Task: estimate the LDA result for CdAs2 (I4_122) ((001) in-plane biaxial strain of +2%).
Answer: volume 25 Å³/atom

Task: estimate the LDA result for fcc Cu (remark: doubtful).
Answer: shear modulus (Hill average) 65.54 GPa, Young's modulus (Hill average) 177.3 GPa, elastic constant C11 245.7 GPa, elastic constant C12 178.3 GPa, elastic constant C44 102.1 GPa and Poisson's ratio (Hill average) 0.353
As measured, Cu (Fm-3m) has a shear modulus of 46.4 GPa (polycrystal, 293 K, annealed electrolytic copper), a Young's modulus of 117 GPa (bulk material), a C11 of 168.4 GPa (single crystal, 300 K), a C12 of 121.4 GPa (fcc), a C44 of 75.1 GPa (A1, single crystal, 298 K, adiabatic) and a Poisson's ratio of 0.35 (fcc, 293 K).

Task: estimate the GGA-PBEsol result for Al2AsSb (C222) (uniaxial [100] strain of -4.5%).
Answer: lattice constant a 5.663 Å, lattice constant b 18.00 Å, lattice constant c 6.017 Å, density 4.070 g/cm³, mean distance to the nearest neighbour 2.510 Å and shortest distance from Sb to its first shell of neighbours 2.631 Å

Task: estimate the LDA result for GeC (P6_3/mmc) (remark: doubtful: the gap is so narrow that the bands may be inverted).
Answer: mean electron effective mass 0.08 m_e

Q: What does PET-OMat-S+D3(BJ) (machine-learned potential) give for PbSnBr6 (R3) (remark: without LO-TO splitting)?
A: The highest zone-center phonon frequency is 196 cm-1.

Q: What does LDA give for Sn2ZnS2Se (Cm)?
A: The formation energy is -0.5 eV/atom.

Task: estimate the MS2 result for rock-salt RbCl (Fm-3m).
Answer: calculated smallest direct gap 5.599 eV
Experiment gives it a band gap of 8.5 eV (rock salt, mostly low-temperature values).

Q: What does GGA-PBEsol give for a sheet of Sb2Se3 (remark: without LO-TO splitting)?
A: The highest zone-center phonon frequency is 212 cm-1.

Task: estimate the PET-OMAD-S (machine-learned potential) result for SiGe2P4 (P21/m).
Answer: formation energy 0.2 eV/atom

Task: estimate the GGA-PBE result for SnGe2Si2 (R3m) (pressurized to 1 GPa).
Answer: volume 24 Å³/atom

Q: What does rev-vdW-DF2 give for NiZnN2Cl2 (Amm2) (pressurized to 4 GPa)?
A: The longest distance from Cl to its first shell of neighbours is 2.291 Å and the change in volume is -6.943 %.

Q: What does LDA give for GaAlSb2 (R3m) (uniaxial [0001] strain of -0.75%)?
A: The energy relative to the unstrained cell is 0.496 meV/atom and the uniaxial stress, positive in tension is -0.756 GPa.

Task: estimate the GGA-PBEsol result for Ba3TaTi2O9 (P4/mmm).
Answer: volume 13 Å³/atom

Q: What does GGA-PBEsol give for Tl2OsCl3Br3 (Fmm2)?
A: The net magnetic moment is 0.2 μB/atom.

Q: What does GGA-PBE give for Cd3Mg2S5 (R3m)?
A: The density is 3.644 g/cm³, the mean distance to the nearest neighbour is 2.506 Å, the lattice constant a is 4.132 Å, the lattice constant c is 50.50 Å and the mean distance from the Mg site to its 4 nearest neighbours is 2.488 Å.

Task: estimate the GGA-PBEsol result for Cd4Te3Se (P-43m) (+1.8% shear, axes [001] and [110]).
Answer: mean distance to the nearest neighbour 2.718 Å, shortest distance from Cd to its first shell of neighbours 2.669 Å and longest distance from Cd to its first shell of neighbours 2.807 Å